Calculated properties

- GaSeBr in P2₁/m: LDA volume 26.6 Å³/atom
- Sr₃CaGe₄ in Cm: r2SCAN volume 27.8 Å³/atom
- SrZnCl₄ in I4₁/a: r2SCAN volume 25.4 Å³/atom
- Cu2HgGeS2Te2 in C2, -1% biaxial strain in the (010) plane: PBEsol volume 23.2 Å³/atom
- ScZrNi₄Ga₂ in P6̄m2: r2SCAN+rVV10 volume 14.2 Å³/atom
- Sc₃Ir₂Ga in P4/mmm: LDA volume 16.4 Å³/atom
- TiNbVW in F4̄3m, at 4.5 GPa: r2SCAN volume 15.5 Å³/atom
- Ba₃SrSSe₃ in Pmmm: r2SCAN+D3(BJ)-ATM volume 33.9 Å³/atom
- GeSn₅C₂ in Pmm2: r2SCAN volume 23.2 Å³/atom
- Ti₇Ge in Pm3̄: rVV10 volume 16.9 Å³/atom
- TlPS₃ in Immm: SevenNet-0 (machine-learned potential) (remark: doubtful: it relaxed to a cell whose proportions differ from the given one's by over 8%) volume 28.5 Å³/atom [experiment: volume 24.65 Å³/atom (diffraction)]
- Mg₃Pt₆Co₂Ni in C2/m: PBEsol volume 13.9 Å³/atom
- BN in F4̄3m: TM volume 5.9 Å³/atom [experiment: volume 5.91 Å³/atom (diffraction)]
- γ-TiAl in P4/mmm: PBEsol volume 15.8 Å³/atom
- CoFe in R3̄m: r2SCAN volume 11.4 Å³/atom [experiment: CoFe (Pm-3m): volume 11.66 Å³/atom (diffraction)]
- Ta₃Nb₃Mo₂WMn₃ in Imm2: r2SCAN+rVV10 volume 15.4 Å³/atom
- NaCaCdSb in F4̄3m: LDA volume 24.8 Å³/atom
- SiO₂ in Cc: PBEsol volume 15.5 Å³/atom [experiment: volume 14.74 Å³/atom (diffraction)]
- NiZrF6 in R-3: PBEsol volume 15.5 Å³/atom
- Hf4RhZn in P4/mmm, +3% biaxial strain in the (001) plane: r2SCAN volume 19.5 Å³/atom
- LaSi₃Ge₂ in Imm2: HSE06 volume 19.5 Å³/atom
- Zr2TiAu in P4/mmm, -0.8% biaxial strain in the (100) plane: HSE06 volume 19.8 Å³/atom
- Ba₃Mg₃SbAs₂H₃ in R3: PBEsol volume 22.5 Å³/atom
- V₆MoRh in Cmmm: r2SCAN-L volume 13.6 Å³/atom
- Mg₃ZnIn₂ in P4/mmm: PET-OMat-S (machine-learned potential) (remark: doubtful: it relaxed to a cell whose proportions differ from the given one's by over 8%) volume 21.7 Å³/atom
- orthorhombic RuB₂, -0.5% biaxial strain in the (010) plane: CHGNet 0.3.0 (machine-learned potential) volume 9.1 Å³/atom [experiment: unstrained RuB2 (Pmmn): volume 8.97 Å³/atom (diffraction)]
- BaSr₂TiSn₂O₉ in P3m1: r2SCAN volume 13.1 Å³/atom
- SrCd₂F₆ in P3̄1m: PBEsol volume 16.5 Å³/atom
- LiInAs in P-3m1: PBEsol volume 22.6 Å³/atom
- TiPdGe in P6̄2m: PBEsol volume 15.2 Å³/atom [experiment: volume 15.52 Å³/atom (293 K, diffraction)]
- In₅GaP₆ in P3m1: PBEsol volume 24.5 Å³/atom
- TaGaSeCl₄ in C2, -3% uniaxial strain along [100]: rev-vdW-DF2 volume 26.1 Å³/atom